Simulation summary

Q: What does HSE06 give for Hf3VC2As2 (P3m1)?
A: The average DOS within approximately ±0.4 eV of the Fermi level is 0.355 states/eV per atom.

Task: estimate the r2SCAN result for Mg2SeI2 (P-3m1) (remark: doubtful: it includes the strain energy of another functional's geometry).
Answer: ΔEf -1.39 eV/atom

Task: estimate the HSE06 result for a (110) slab of K2ZrF6 (potassium zirconium fluoride) (C2/c) (11.3 Å thick film).
Answer: calculated energy gap 8.03 eV

Q: What does HSE06 give for a Ni7Ge2Si(100) slab (I4/mmm) (7.2 Å thick film)?
A: The calculated energy gap is 0.00 eV.

Q: What does vdW-DF-cx give for substitutional Lu on the Ta site (Lu(Ta)) in baddeleyite-type TaNO (with 25% lutetium)?
A: The calculated widest gap in the density of states around EF is 0.960 eV and the calculated energy of the lowest unoccupied state relative to the highest occupied state is 0.000 eV.
When undoped TaNO (P21/c) is measured, the optical gap is 2.4 eV (at an unstated temperature, by diffuse reflectance).

Q: What does PBEsol give for CsPbTlCl6 (P312)?
A: The ΔEf is -1.22 eV/atom.

Q: What does N12 give for a neutral Hg vacancy (V(Hg)) in Cu2HgSiSe4 (I-42m) (supercell size: 32 atoms, reference: pure elements) (remark: doubtful: it includes the strain energy of another functional's geometry)?
A: The ΔEf is 1.01 eV.

Q: What does r²SCAN+rVV10 give for La2Ni3PtSi2Ge2 (I212121)?
A: The average DOS within approximately ±0.4 eV of the Fermi level is 0.551 states/eV per atom and the alloy formation enthalpy from the P-4m2 parent compounds La2Ni3PtGe4 and La2Ni3PtSi4 is 2.888 meV atom⁻¹.

Task: estimate the HSE06 result for the (100) surface of CaPt2GeSi (P4/nmm) (8.5 Å film).
Answer: calculated energy gap 0.00 eV

Task: estimate the LDA result for AtBr3 (Cmc21).
Answer: bulk modulus B 22 GPa

Task: estimate the HSE06 result for substitutional Mn on the Ta site (Mn(Ta)) in HfTaNb6 (Amm2) (with 16.7% manganese).
Answer: average DOS within approximately ±0.4 eV of the Fermi level 1.000 states/eV per atom

Q: What does r2SCAN give for substitutional P on the Cu site (P(Cu)) in chalcopyrite CuBSe2 (1-in-8 replacement)?
A: The length of lattice vector a is 5.373 Å, the lattice parameter c is 9.592 Å and the relative change in volume per atom is 2.299 %.

Task: estimate the PBEsol result for ordered Hf0.5Zr0.5Si2 (P-1).
Answer: ΔEf -0.71 eV/atom

Task: estimate the BLYP result for substitutional Br on the Se site (Br(Se)) in ordered GeSe0.25Te0.75 (Cm) (1-in-4 replacement) (remark: doubtful: it includes the strain energy of another functional's geometry).
Answer: energy of substitution 0.49 eV

Task: estimate the HSE06 result for a WCu4Al3(110) slab (P4/mmm) (3.9 Å thick film).
Answer: work function φ 4.35 eV

Task: estimate the LDA result for a neutral Ga antisite on the In site (Ga(In)) (site 1 of 4) in ordered In0.5Ga0.5Se0.75Te0.25 (P3m1) (supercell size: 48 atoms, reference: pure elements) (remark: doubtful: it includes the strain energy of another functional's geometry).
Answer: ΔEf -0.08 eV

Task: estimate the r²SCAN+rVV10 result for a neutral Pt antisite on the Ga site (Pt(Ga)) in MnIrPtGa (I-4m2) (32 atoms per supercell).
Answer: average DOS within approximately ±0.4 eV of the Fermi level 0.319 states/eV per atom, spin polarization P close to the Fermi level -5.46 %, net spin magnetisation per cell 0.992 μB and largest atomic spin magnetic moment 3.963 μB

Task: estimate the HSE06 result for a neutral Zr vacancy (V(Zr)) in ZrTi2N3 (P-3m1) (supercell size: 48 atoms, reference: pure elements) (remark: doubtful: it includes the strain energy of another functional's geometry).
Answer: ΔEf 2.60 eV

Q: What does PBEsol+D3(BJ) give for a SrAu2Zn2(100) slab (I4/mmm) (6.3 Å thick film) (remark: doubtful)?
A: The average DOS within approximately ±0.2 eV of the Fermi level is 0.382 states/eV per atom.

Task: estimate the LDA result for a Sr4Mg3Ag(110) slab (P4/mmm) (8.6 Å thick film) (remark: doubtful: it includes the strain energy of another functional's geometry).
Answer: E_surf 0.70 J m-2

Task: estimate the r2SCAN result for a neutral N interstitial (N(i)) in ordered Hf1.5Ti0.5CN (C2/m) (48 atoms per supercell).
Answer: average DOS within approximately ±0.4 eV of the Fermi level 0.275 states/eV per atom

Q: What does PBEsol give for a neutral N interstitial defect (N(i)) in Mg7Au (Fm-3m) (64 atoms per supercell) (remark: doubtful: the cell's symmetry or starting geometry may have kept it from a lower structure)?
A: The average DOS within approximately ±0.4 eV of the Fermi level is 0.418 states/eV per atom.

Q: What does PET-MAD-S 1.6 (machine-learned potential) give for B4NP2As (Cm)?
A: The volume is 11.1 Å³/atom.

Task: estimate the PBEsol result for a KLi2LuSb2(11-20) slab (P-3m1) (6.9 Å thick film).
Answer: calculated energy gap 0.91 eV

Q: What does rVV10 give for a sheet of AgCuS6 (C2/m) (1 layer)?
A: The average DOS within approximately ±0.2 eV of the Fermi level is 0.379 states/eV per atom.

Task: estimate the SevenNet-l3i5 (machine-learned potential) result for Mg2AgGaSe2S2 (Fmm2).
Answer: bulk modulus B 50 GPa

Task: estimate the r2SCAN result for substitutional Te on the S site (Te(S)) (site 4 of 4) in TaPt3S4Se4 (P3m1) (1-in-12 replacement).
Answer: average DOS within approximately ±0.4 eV of the Fermi level 0.211 states/eV per atom

Q: What does PBEsol give for a film with its surfaces parallel to the (10-10) planes of ordered YPt2In0.5Al0.5 (approx. thickness 8 Å, Ag instead of the outermost Pt)?
A: The work function φ is 3.62 eV.

Q: What does rev-vdW-DF2 give for a neutral Mn vacancy (V(Mn)) in TaMnFeSn (F-43m) (supercell size: 32 atoms, reference: pure elements) (remark: doubtful: it includes the strain energy of another functional's geometry)?
A: The ΔEf is 0.48 eV.

Q: What does PBEsol give for a film with its surfaces parallel to the (0001) planes of BaPb3 (approx. thickness 14 Å, Sn instead of the outermost Pb) (remark: doubtful)?
A: The average DOS within approximately ±0.2 eV of the Fermi level is 0.534 states/eV per atom.

Task: estimate the rev-vdW-DF2 result for TiNb4C4 (I4/m).
Answer: average DOS within approximately ±0.4 eV of the Fermi level 0.436 states/eV per atom

Q: What does SCAN give for substitutional As on the Se site (As(Se)) in ordered PbSe0.5Te0.5 (R3m) (1-in-7 replacement)?
A: The calculated widest gap in the density of states around EF is 0.810 eV and the calculated energy of the lowest unoccupied state relative to the highest occupied state is 0.000 eV.
In the lab, undoped PbSe0.5Te0.5 (alloy, Fm-3m) shows a band gap of 0.3 eV (300 K, optical gap).